Calculated properties

| Compound | Symmetry | System | Theory | Remark | Result | measured |
|---|---|---|---|---|---|---|
| ordered Al0.5Ga0.5As | P-4m2, tetragonal | - | GGA-PBEsol | - | length of lattice vector a 4.015 angstrom; cell length c 16.98 angstrom; theoretical density 4.488 g/cm³; average distance from each atom to its closest neighbor 2.455 angstrom; minimum first-shell distance around Ga 2.453 angstrom; longest Ga–X distance (X = first-shell neighbor) 2.456 angstrom | - |
| GeSi5N8 | Pm | +0.5% biaxial strain in the (010) plane | GGA-PBEsol | - | length of lattice vector a 7.717 angstrom; lattice constant b 2.933 angstrom; cell length c 7.740 angstrom; theoretical density 3.551 g/cm³; average distance from each atom to its closest neighbor 1.747 angstrom; minimum first-shell distance around Si 1.725 angstrom | - |
| KLiMn3O6 | C2 | at 12 GPa | AM05 | - | max. atomic spin moment ms 3.275 μB | - |
| SnPtS4 | P3m1, trigonal | uniaxial [11-20] strain of -1.6% | r²SCAN | doubtful: the k-points may have missed a band edge, or a crossing of bands | theoretical smallest direct gap 1.656 eV | - |
| Ti2CrN3 | C2/m, monoclinic | +4.5% [010]/[001] shear strain | GGA-PBEsol | - | DOS within ~0.4 eV of EF 0.462 states/eV per atom; spin polarization P close to the Fermi level -7.30 %; max. atomic spin moment ms 1.492 μB; energy relative to the unstrained structure 10.39 meV/atom; tangential stress 8.147 GPa | - |
| Cs2LuAgI6 | Fm-3m | - | PBE+D3 | - | CBM effective mass 0.21 mₑ | - |
| AlBAs2 | C2/m, monoclinic | - | DFT-LDA | - | enthalpy of formation 0.00 eV/atom | - |
| GaAlBN3 | P3m1, trigonal | at 2.5 GPa | GGA-PBEsol | - | theoretical band gap 2.73 eV | - |
| wurtzite ZnTe | P63mc | +2.4% biaxial strain in the (0001) plane | GGA-PBE | - | relative change in the (0001) interplanar spacing -1.160 % | - |
| tungsten disulfide (WS2) | - | sheet, biaxially strained in plane by +3% | GGA-PBE | - | E_vac − EF 5.77 eV | - |
| ordered Mg0.5Zn0.5Se | P4/mmm, tetragonal | +6.75% [110]/[001] shear strain | WC | doubtful | DOS within ~0.2 eV of EF 0.147 states/eV per atom | - |
| ordered Ge0.75Si0.25 | P-4m2, tetragonal | uniaxial [001] strain of +2% | GGA-PBEsol | - | energy relative to the unstrained structure 2.677 meV/atom; uniaxial tensile stress (negative in compression) 2.029 GPa | - |
| ordered AuIn0.5Ga0.5O2 | C2/m, monoclinic | uniaxial [001] strain of -2% | rVV10+SOC | - | DOS within ~0.2 eV of EF 0.145 states/eV per atom | - |
| CoRu2Ni | P3m1, trigonal | - | PET-OMat-S (machine-learned potential) | - | cell volume per atom 12.5 Å3/atom | - |
| antimony (Sb) | Cmce, orthorhombic | at 2 GPa | GGA-PBE | - | theoretical band gap 0.00 eV | Sb (amorphous) at ambient pressure: band gap = 0.1 eV |
| InB2N3 | Cmc21 | - | GGA-PBEsol | doubtful | hole effective mass (harmonic mean over directions) 1.363 mₑ | - |
| Sn4SiC3 | Pmm2, orthorhombic | at 1.5 GPa | rVV10 | - | DOS within ~0.2 eV of EF 0.353 states/eV per atom | - |
| ordered Mg0.5Zn0.5Cl2 | P-4m2, tetragonal | uniaxial [110] strain of -1% | r2SCAN+D3(BJ) | doubtful | hole effective mass (harmonic mean over directions) 1.971 mₑ | - |
| zirconium oxysulfide (ZrOS) | F-43m, cubic | - | r²SCAN | - | enthalpy of formation -2.10 eV/atom | - |
| Li4SnH4 | I4/m, tetragonal | - | SevenNet-l3i5 (machine-learned potential) | doubtful: it relaxed to a cell whose proportions differ from the given one's by over 8% | B0 41 GPa | - |
| zinc-blende CdSe | F-43m | - | GGA-PBEsol | - | cell volume per atom 28.2 Å3/atom | CdSe (P63mc): volume = 28.05 Å³/atom (diffraction) |
| ordered Ta0.5Nb0.5C | P-6m2, hexagonal | - | GGA-PBEsol | - | cell volume per atom 11.0 Å3/atom | - |
| CuPt-ordered In0.5Ga0.5P | R3m, rhombohedral | - | GGA-PBE | - | lowest optical-branch frequency at the BZ center (negative for an imaginary mode) 64.23 1/cm | - |
| GdP | Fm-3m | - | SevenNet-0 (machine-learned potential) | - | cell volume per atom 23.5 Å3/atom | - |